Crystal  Symmetry  Functional  Remark  Result  lab value
orthorhombic FeYO₃  Pnma, no. 62  r²SCAN0  -  lattice constant a 5.561 Å; lattice constant b 7.579 Å; lattice constant c 5.260 Å  a = 5.594, b = 7.612, c = 5.281 Å (orthorhombic perovskite, powder, 300 K, Pnma setting, XRD Rietveld refinement, on the paper's own axes)
Ca₄GdO₁₀B₃  Cm, no. 8  revPBE  in its own antiferromagnetic order  net magnetic moment 0.00 μB/atom  -
Ba4Ru3O10  Cmce  vdW-DF3-opt2  -  calculated band gap 0.06 eV  -
matlockite-type PbBrF  -  r²SCAN+rVV10  -  formation energy -1.88 eV/atom  -
CoSb3  Im-3  HSEsol  -  volume 22.2 Å³/atom  volume = 23.05 Å³/atom (diffraction)
Cd₂EuP₂  P3̄m1, no. 164  AM05  -  spin moment of Eu 6.72 μB  -
Nb₂K₃AsSe₁₁  Cc, no. 9  DFT (LDA)  -  volume 25.4 Å³/atom  volume = 27.76 Å³/atom (diffraction)
MnCu₆La₄S₁₀  P1̄, no. 2  DFT-HSE06  -  volume 19.5 Å³/atom  volume = 19.36 Å³/atom (diffraction)
Li₂GeO₃  Cmc2₁, no. 36  HSE06+D3  -  highest phonon at Γ with LO-TO splitting 933 cm⁻¹  -
monoclinic Li₂CO₃  -  DFT-PBEsol  -  volume 9.7 Å³/atom  volume = 9.73 Å³/atom (diffraction)
AlSc₂  P6₃/mmc, no. 194  AM05  -  lattice constant a 4.857 Å; lattice constant c 6.090 Å  a = 4.888, c = 6.166 Å (Ni2In type, powder, X-ray diffraction)
Heusler Pd₂LiGe  -  revPBE+D3  -  longitudinal speed of sound 4.72 km/s; transverse speed of sound 2.12 km/s; Debye temperature 285 K  Debye temperature = 244 K (from the heat capacity's T³ term, on a polycrystal)
Ni₁₂LaB₆  Cmc2₁, no. 36  AM05  -  lattice constant a 9.500 Å; lattice constant b 7.320 Å; lattice constant c 10.952 Å  a = 9.598, b = 7.414, c = 11.075 Å (diffraction, on the paper's own axes)
chalcopyrite GaCuS₂  -  DFT-r2SCAN  -  bulk modulus 86 GPa  bulk modulus = 96 GPa (gallite, isothermal, static compression)
Rb₄GeP₄Se₁₂  Pca2₁, no. 29  DFT (LDA)  -  formation energy -0.53 eV/atom  -
AlI₃  P2₁/c, no. 14  DFT-r2SCAN  -  volume 45.2 Å³/atom  volume = 41.17 Å³/atom (diffraction)